NiCo₂O₃ (P3̄m1, trigonal) by DFT-r2SCAN (remark: not the ground state; doubtful) => net magnetization 0.67 μB/atom
Na₃SeO₄F (I4/mcm, tetragonal) by DFT-r2SCAN (remark: doubtful) => hole conductivity effective mass (directional harmonic mean) 2.385 m₀
SnPb₂S₃ (Immm, orthorhombic), input structure: Imm2 by HISS (remark: doubtful: the cell's symmetry or starting geometry may have kept it from a lower structure) => energy difference ΔE with respect to the Immm phase 0.00 meV atom⁻¹
PbCoIrMn (F4̄3m, cubic), keeping the MnIrCoGe lattice by MS0 => computed Eg 0.00 eV
AgMo (R3̄m, rhombohedral) by HSE12s => D(E) averaged from about 0.2 eV below to about 0.2 eV above EF 0.561 states/eV per atom, avg. Fermi velocity vF 8.382 10⁵ m/s
CoZnKH₆ (P312, trigonal) by DFT-PBEsol => ΔEf -0.16 eV per atom
Ru₂La₃Ge₃ (C2/m, monoclinic), (010)-plane biaxial strain: +1% by DFT-HSE06 => computed Eg 0.00 eV
C10H10I4N2Zn (P21/c) by rVV10 => ΔEf -0.26 eV per atom
PdK₂Se₂ (Cmc2₁, orthorhombic), keeping the K₂PdS₂ lattice by DFT-HSE06 => computed lowest direct band-gap energy E_dir 2.465 eV, median photon energy of the optical transitions 5.744 eV
AlNb₄N₃ (P6₃/mmc, hexagonal) by DFT-HSE06 => computed Eg 0.00 eV
Al₄CuAg₂ (R3m, rhombohedral) by MACE-MPA-0 (machine-learned potential) => ΔEf -0.06 eV per atom
H₄SnNCl₃ (R3, rhombohedral), keeping the H₄SnNBr₃ lattice by TPSSh => computed lowest direct band-gap energy E_dir 4.186 eV
PtNi4Zn (Cmmm), spins alternating (001) planes by r²SCAN-L (remark: doubtful: it includes the strain energy of another functional's geometry) => energy with respect to the ferromagnetically initialized state 32.64 meV per Ni atom
Sn₂SiSSe₅ (P3m1, trigonal) by r²SCAN+rVV10 => volume 24.2 A^3/atom
AgPdV₂ (P4/mmm, tetragonal) by DFT-r2SCAN => ΔEf 0.15 eV per atom
Bi₂Se₃ (P31c, trigonal), (101̄0)-plane biaxial strain: +2% by DFT-PBEsol => computed Eg 0.35 eV [measured: Bi2Se3 (layered, ambient-pressure phase, R-3m): band gap 0.16 eV (optical)]
ReRb₂CsO₄ (I4̄, tetragonal) by r²SCAN-L => volume 21.8 A^3/atom
Co₂CrGe (P4/mmm, tetragonal), under 6 GPa pressure by DFT-r2SCAN => volume 11.3 A^3/atom
Bi₂Pb₂S₇ (Imma, orthorhombic) by DFT-PBEsol => ΔEf -0.14 eV per atom
GeSn2Zn3O6 (P4mm), at 1 GPa by SCAN+rVV10 => computed Eg 1.77 eV
Al₅NiAgBa (C2, monoclinic) by PBEsol+DMFT => largest long-lived d-shell local moment in the paramagnetic state 0.000 μ_B, largest instantaneous d-electron local moment 0.941 μ_B, mass enhancement m*/m 1.034
Mn₂Na₃AsO₆ (C2/m, monoclinic) by DFT-PBEsol => ΔEf -1.54 eV per atom
AuMn₃V₂ (P6₃/mmc, hexagonal), keeping the Nb₂Mn₃Au lattice by DFT-r2SCAN => B0 150 GPa
SnZnCu₂O₄ (P1, triclinic) by DFT-r2SCAN (remark: doubtful) => hole conductivity effective mass (directional harmonic mean) 2.939 m₀
Ni₅Pt₂Fe₂Mn (P4/mmm, tetragonal) by CHGNet 0.3.0 (machine-learned potential) => volume 12.3 A^3/atom
HfTiSn4Al6 (I-42m), on the lattice of HfTiGa4Al6 by DFT-PBEsol => D(E) averaged from about 0.4 eV below to about 0.4 eV above EF 0.363 states/eV per atom
AlAg₇ (P1̄, triclinic) by GFN1-xTB (tight binding) => lowest optical-branch frequency at the BZ center (negative for an imaginary mode) 60.81 1/cm
Ta₈Ge (I4/mmm, tetragonal) by DFT-r2SCAN => ΔEf -0.07 eV per atom
CuLaSO (R3m, rhombohedral) by DFT-HSE06 => computed lowest direct band-gap energy E_dir 3.719 eV [measured: CuLaSO (ZrCuSiAs type, P4/nmm): band gap 3.1 eV]
AlNbHf₂ (Cmcm, orthorhombic) by DFT-r2SCAN => D(E) averaged from about 0.2 eV below to about 0.2 eV above EF 0.748 states/eV per atom
LiAgBa₂Te₂F₂ (P4̄m2, tetragonal), +6.75% shear deformation between [001] and [100] by DFT-r2SCAN => computed Eg 2.48 eV
In3AlP3As (P3m1), -2.25% biaxial strain in the (0001) plane, other dimensions held by DFT-r2SCAN => hole conductivity effective mass (directional harmonic mean) 0.237 m₀, E_strained − E_unstrained 14.15 meV atom⁻¹, avg. in-plane stress (+ = tension) -4.191 GPa